First-principles data

Pd3Cu [Pm-3m] was studied in r2SCAN, where its volume-normalized absorption cross section of a small nanosphere in water (400–700 nm) equals 16 μm²/μm³ and its volume-normalized absorption cross section of a small nanosphere in water (700–1350 nm) equals 3.5 μm²/μm³.
Within HSE06, cesium hexabromotungstate(V) [R3m] is found to have a calculated band gap of 1.03 eV.
CaInUCl6 [P-31c] was studied in r²SCAN+U, where its n-type DOS effective mass equals 3.0 m_0, its 300 K effective density of conduction-band states NC equals 1.3e+20 cm^-3, its energy distance to the next-lowest conduction band with the same spin orientation equals 0.00 eV, its energy separation to the opposite-spin conduction band minimum equals 0.28 eV, its valence band DOS mass equals 31 m_0 and its effective density of states in the valence band at room temperature equals 4.4e+21 cm^-3.
Within r²SCAN+rVV10, C8H19ClGaN [P-1] is found to have an atomic volume of 8.7 Å^3/atom.
Within r²SCAN+rVV10, CaY5Sb6 [C2/m] is found to have an Y 4d orbital occupancy per atom of 2.0, a Sb 5s orbital occupancy per atom of 1.6, an antimony 5s band centre (filled states only, Fermi level at zero) of -8.51 eV, a Sb 5p orbital occupancy per atom of 4.0 and an antimony 5p band centre (filled states only, Fermi level at zero) of -1.62 eV.
RbAgPuCl5 [C2/c] was studied in r²SCAN+U, where its formation energy per atom equals -1.93 eV atom⁻¹.
C12H8N4O14Pr2 [C2/c] was studied in r²SCAN+rVV10 shifted to the HSE06 gap, where its static refractive index n(0) equals 1.70, its high-frequency dielectric constant equals 2.88, its index of refraction n for 589 nm light equals 1.73, its long-wavelength Δn equals 0.220, its birefringence at 589 nm equals 0.243 and its V-number equals 28.
Within r²SCAN+U, CaPu(PO4)2 [C2/m] is found to have a formation energy per atom of -3.04 eV atom⁻¹.
Within r2SCAN, NiSc4Te [Pnma] is found to have an atomic volume of 21.1 Å^3/atom.
Within r²SCAN+rVV10, UHg3Se2Cl6 [C2/m] is found to have a μ_0M_s of 0.068 T.
Within r²SCAN+rVV10, TlSeS2 [P1] is found to have a m* of holes at 7° from the normal to (001) of 0.62 m_0, a hole effective mass at 15° from the a axis of 1.1 m_0 and an effective mass of holes at 7° to the b-axis of 2.2 m_0.
CoLaGe3 [I4mm] was studied in r2SCAN, where its shear modulus equals 59.4 GPa, its Young's modulus of elasticity equals 149 GPa, its lateral contraction ratio ν equals 0.26, its mass density equals 7.43 g/cm^3, its B equals 103 GPa and its Ranganathan–Ostoja-Starzewski anisotropy index equals 0.03.
Within r²SCAN+rVV10, C10H16Cl2N4 [C2/c] is found to have a pressure derivative of the band gap of -67.9 meV/GPa, a calculated change in band gap per unit volumetric strain of 0.92 eV, a calculated derivative of the smallest direct gap with respect to ln V of 0.74 eV and a B of 13.6 GPa.
CeBr3Cl [C2/m] was studied in r²SCAN + spin-orbit coupling, where its valence-band spin splitting equals 0.00 meV, its spin-splitting parameter α of the valence band equals 0.00 eV Å, its conduction-electron spin splitting equals 0.00 meV and its conduction-band spin-splitting coefficient α equals 0.00 eV Å.
HfPd4Au4 [I4/mmm] was studied in r2SCAN, where its atomic volume equals 16.5 Å^3/atom.
Zn3Ba4Si5 [P-6m2] was studied in r2SCAN, where its shear modulus equals 30.6 GPa, its Young's modulus of elasticity equals 75.5 GPa, its lateral contraction ratio ν equals 0.23, its mass density equals 4.62 g/cm^3, its B equals 47.2 GPa and its Ranganathan–Ostoja-Starzewski anisotropy index equals 0.05.
Within r²SCAN+rVV10, protactinium tetrabromide [I4_1/amd] is found to have a bulk modulus K of 36 GPa.
ZrSrSb [P4/nmm] was studied in r²SCAN+rVV10, where its average Sr Bader charge equals 1.30 e, its average Zr Bader charge equals 0.62 e and its average Sb Bader charge equals -1.92 e.
Y3Sc3IrTe2 [P-62m] was studied in r2SCAN, where its unscreened plasma frequency equals 1.85 eV, its root-mean-square Fermi velocity equals 2.12 ×10⁵ m/s, its resistivity–mean free path product (ρλ) equals 34.1 ×10⁻¹⁶ Ω m², its smallest principal plasma frequency equals 1.40 eV, its max. plasma freq. equals 2.52 eV and its ρλ along the most favorable axis equals 18.6 ×10⁻¹⁶ Ω m².
Within r2SCAN, UCaSr2O6 [P2_1/c] is found to have a bulk modulus K of 109 GPa.
Zn2Ag3Sr2 [C2/m] was studied in r2SCAN, where its formation energy per atom equals -0.22 eV atom⁻¹.
CuPbKCl6 [C2] was studied in r²SCAN+rVV10, where its formation energy per atom equals -1.22 eV atom⁻¹.
Sn6Pd4La3 [Pnma] was studied in r2SCAN, where its average La Bader charge equals 1.53 e, its average Pd Bader charge equals -1.01 e and its average Sn Bader charge equals -0.09 e.
AlPd3La2Ge4 [P-4m2] was studied in r2SCAN, where its λ at the reflectance dip equals 630 nm and its minimum reflectance of the dip equals 46 %.
GeO [Pca21] was studied in r²SCAN+rVV10, where its valence band DOS mass equals 1.2 m_0, its effective density of states in the valence band at room temperature equals 3.3e+19 cm^-3 and its energy separation between the two highest valence bands equals 1.06 eV.
Au2Ag6Pd [C2/m] was studied in r2SCAN, where its formation energy per atom equals -0.04 eV atom⁻¹.
Within r2SCAN, FeWTa2 [Fm-3m] is found to have a Ta-5d N(EF) per eV per Ta atom of 0.32, a W-5d N(EF) per eV per W atom of 0.49 and a Fe-3d N(EF) per eV per Fe atom of 0.81.
Within r²SCAN+U+rVV10 shifted to the HSE06 gap, scacchite (MnCl2) [R-3m] is found to have an index of refraction at 589 nm for light polarized perpendicular to the c-axis of 1.86 and a refractive index at 589 nm for light polarized along c of 1.81. When it is measured, the refractive index is 1.708 (powder, at 589 nm, in the basal plane, grain immersion in white light) and the refractive index is 1.622 (scacchite, at 589 nm, along c).
Within r2SCAN, CuPd2Sc4 [R-3m] is found to have a mean Sc Bader volume of 12.5 Å³, a mean Pd Bader volume of 33.0 Å³ and a mean Cu Bader volume of 20.5 Å³.
Within r²SCAN shifted to the HSE06 gap, ErPaMoO6 [P42nm] is found to have an index of refraction at 589 nm for light polarized perpendicular to the c-axis of 2.33 and a refractive index at 589 nm for light polarized along c of 2.46.
Within r2SCAN, Er2B2O5Cl2 [Pbam] is found to have a minimum boron–oxygen bond distance d_min of 1.34 Å, a minimum erbium–oxygen bond distance d_min of 2.15 Å and a minimum erbium–chlorine bond distance d_min of 2.63 Å.
thulium orthochromite [Pnma] was studied in HSE06 (remark: 4f moments left out), where its size of the largest magnetic moment inside any chromium atomic sphere equals 2.41 μ_B. As measured, TmCrO3 (Pnma) has an ordered moment of 2.58 μB (for Cr, 4.2 K).